Calculated properties

Task: estimate the DFT (PBEsol) result for a neutral N vacancy (site 2 of 8) in Zn3In2Ge3N8 in Pm (32-atom cell, from the pure elements).
Answer: defect formation energy 2.72 eV

Q: What does DFT (PBEsol) give for rhombohedral Cd3 Ga1 In1 O6 in R3m, #160?
A: The bulk modulus is 131 GPa.

Task: estimate the HSE06 hybrid DFT result for scheelite-type RbO4I (remark: doubtful: two programs disagree under PBEsol).
Answer: computed smallest direct gap 4.741 eV

Q: What does HSE06 hybrid DFT give for Se incorporated on the P sublattice (site 1 of 2) in monoclinic Al2 P4 Sr3 in C2/c, #15 (1 in every 16 substituted)?
A: The computed widest gap near the Fermi level is 1.998 eV and the computed gap between filled and empty levels is 0.000 eV.

Q: What does HSEsol give for tetragonal Bi1 La2 Sb1 Sc2 in I4mm, #107?
A: The computed band gap is 0.00 eV.

Q: What does HSE06 hybrid DFT give for Br incorporated on the Te sublattice in hexagonal Os1 Sc6 Te2 in P-62m, #189 (1 in every 6 substituted) (remark: doubtful: it includes the strain energy of another functional's geometry)?
A: The substitution energy is 1.42 eV.

Q: What does DFT (PBEsol) give for a neutral As-on-P antisite defect in orthorhombic As1 Cd1 P1 Si1 in I212121, #24 (supercell size: 32 atoms, reference: pure elements)?
A: The defect formation energy is 0.22 eV.

Q: What does HSE06 hybrid DFT give for Zn incorporated on the Ta sublattice in trigonal Ba3 O9 Sr1 Ta2 in P-3m1, #164 (1 in every 4 substituted) (remark: doubtful: it includes the strain energy of another functional's geometry)?
A: The substitution energy is 12.60 eV.

Q: What does DFT-LDA give for a (001) slab of cubic Pd1 Si1 Sr1 in P213, #198 (film thickness 13.0 Å) (remark: doubtful: it includes the strain energy of another functional's geometry)?
A: The surface energy is 1.26 J/m2.

Q: What does HSE06 hybrid DFT give for monoclinic ordered In0.4Al0.6P0.6As0.4 in Cm, #8?
A: The computed band gap is 2.00 eV.

Task: estimate the r2SCAN meta-GGA result for a (110) slab of tetragonal Pt1 Rh1 in I41/amd, #141 (film thickness 6.8 Å).
Answer: work function 4.75 eV

Q: What does DFT (PBEsol) give for Ba4SrPbCa2Se6S2 in P1?
A: The volume is 30.2 Å³/atom.

Task: estimate the r²SCAN+rVV10 result for Co incorporated on the Zr sublattice in hexagonal O1 Zr3 in P6322, #182 (1 in every 18 substituted) (remark: doubtful: it includes the strain energy of another functional's geometry).
Answer: substitution energy 1.89 eV

Task: estimate the r2SCAN meta-GGA result for hexagonal Ba3 In5 in P63/mmc, #194.
Answer: density of states within about 0.4 eV of the Fermi level 0.486 states/eV per atom

Task: estimate the r2SCAN meta-GGA result for Fe incorporated on the Mn sublattice in a sheet of Mn1 S2 (14.3% Fe substitution).
Answer: height between the outermost atoms 2.620 Å, mean distance from the doped site to its 6 nearest neighbours 2.305 Å and change in area per atom -0.695 %

Q: What does PET-OMat-S (machine-learned potential) give for NaCl-type HgTe?
A: The volume is 29.1 Å³/atom.
In the lab, HgTe (F-43m) shows a volume of 33.50 Å³/atom (diffraction).